When Al20Cr2Yb (Fd-3m) is measured, the volume is 16.48 Å³/atom (293 K, diffraction).
Q: What does r2SCAN meta-GGA give for cubic Al<sub>20</sub>Cr<sub>2</sub>Yb (Fd-3m, no. 227)?
A: The volume is 16.0 Å3/atom.

Q: What does r2SCAN meta-GGA give for monoclinic In<sub>2</sub>Ti<sub>3</sub>Mg<sub>3</sub> (Pm, no. 6)?
A: The volume is 19.7 Å3/atom.

Q: What does r2SCAN meta-GGA give for tetragonal CuNi<sub>9</sub>Sc<sub>2</sub> (P4/mmm, no. 123)?
A: The volume is 11.8 Å3/atom.

Task: estimate the r²SCAN+U+rVV10 result for rhombohedral MoTl<sub>2</sub>NaCl<sub>6</sub> (R-3m, no. 166).
Answer: volume 27.1 Å3/atom

Task: estimate the r²SCAN+rVV10 result for Sr2CaScSe4 (P2/m).
Answer: volume 26.1 Å3/atom

Q: What does r²SCAN+rVV10 give for Rb3Dy2BiTe6 (C2/m)?
A: The volume is 37.2 Å3/atom.

Q: What does r2SCAN meta-GGA give for trigonal Ga<sub>2</sub>Pd<sub>2</sub>MgY (P-3m1, no. 164)?
A: The volume is 18.3 Å3/atom.

Q: What does r2SCAN meta-GGA give for orthorhombic Rh<sub>5</sub>Hf (Cmmm, no. 65)?
A: The volume is 14.6 Å3/atom.

Task: estimate the r2SCAN meta-GGA result for cubic CoSbSe (P2<sub>1</sub>3, no. 198).
Answer: volume 18.1 Å3/atom

In experiments on InHo2 (P63/mmc), the volume is 26.87 Å³/atom (diffraction).
Q: What does r2SCAN meta-GGA give for hexagonal InHo<sub>2</sub> (P6<sub>3</sub>/mmc, no. 194)?
A: The volume is 27.4 Å3/atom.

Task: estimate the r2SCAN meta-GGA result for hexagonal Zn<sub>3</sub>Ni (P6<sub>3</sub>/mmc, no. 194).
Answer: volume 12.6 Å3/atom

Q: What does r2SCAN meta-GGA give for trigonal In<sub>2</sub>Zn<sub>2</sub>YLa (P-3m1, no. 164)?
A: The volume is 24.3 Å3/atom.

Q: What does r2SCAN meta-GGA give for La2IrPdZn intermetallic (No. 129)?
A: The volume is 24.0 Å3/atom.

Q: What does r²SCAN+rVV10 give for scandium protactinium chloride (ScPaCl6) (No. 12)?
A: The volume is 27.3 Å3/atom.

Task: estimate the r²SCAN+rVV10 result for BaIn2Se2S2 (Cccm).
Answer: volume 29.6 Å3/atom

Q: What does r2SCAN meta-GGA give for orthorhombic Ga<sub>4</sub>LaCa (Immm, no. 71)?
A: The volume is 23.5 Å3/atom.

As measured, FeAsO4 (P21/c) has a volume of 12.36 Å³/atom (diffraction).
Q: What does r²SCAN+U give for FeAsO4 (Pmn21)?
A: The volume is 11.1 Å3/atom.

Q: What does r²SCAN+rVV10 give for monoclinic Th<sub>2</sub>YCeSe<sub>4</sub> (P2/m, no. 10)?
A: The volume is 25.6 Å3/atom.

Task: estimate the r2SCAN meta-GGA result for orthorhombic GaPt<sub>2</sub>Ba<sub>5</sub>O<sub>11</sub> (Pnma, no. 62).
Answer: volume 16.3 Å3/atom

Task: estimate the r2SCAN meta-GGA result for tetragonal Ga<sub>2</sub>Ir<sub>2</sub>Ca (I4/mmm, no. 139).
Answer: volume 18.4 Å3/atom

Task: estimate the r2SCAN meta-GGA result for CaFeOSe (Cmc21).
Answer: volume 18.8 Å3/atom

Task: estimate the r2SCAN meta-GGA result for tetragonal In<sub>4</sub>ZnAg<sub>15</sub> (P4/mmm, no. 123).
Answer: volume 18.0 Å3/atom

Task: estimate the r²SCAN+U result for Mo6O11 (P-1).
Answer: volume 11.8 Å3/atom

Q: What does r2SCAN meta-GGA give for rhombohedral Ta<sub>3</sub>NpK<sub>2</sub>O<sub>12</sub> (R-3m, no. 166)?
A: The volume is 16.4 Å3/atom.

Task: estimate the r2SCAN meta-GGA result for ZnInGaSe2S2 (P1).
Answer: volume 24.4 Å3/atom

Task: estimate the r²SCAN+rVV10 result for Rb2AgCl7 (C2/m).
Answer: volume 28.9 Å3/atom

Task: estimate the r²SCAN+rVV10 result for monoclinic Np<sub>2</sub>YK<sub>3</sub>Te<sub>6</sub> (C2/m, no. 12).
Answer: volume 36.2 Å3/atom

Q: What does r2SCAN meta-GGA give for tetragonal CuNi<sub>3</sub>Ce<sub>2</sub>Si<sub>4</sub> (P-4m2, no. 115)?
A: The volume is 15.4 Å3/atom.

Task: estimate the r²SCAN+rVV10 result for Sr6Sb3P (P21/c).
Answer: volume 38.6 Å3/atom

Q: What does r²SCAN+rVV10 give for rhombohedral Nb<sub>6</sub>GdCsCl<sub>18</sub> (R3, no. 146)?
A: The volume is 24.9 Å3/atom.

Task: estimate the r2SCAN meta-GGA result for tetragonal Nb<sub>2</sub>ZrSi<sub>2</sub> (P4/mbm, no. 127).
Answer: volume 16.7 Å3/atom

Q: What does r2SCAN meta-GGA give for La3Cu2In3 (P-62m)?
A: The volume is 26.2 Å3/atom.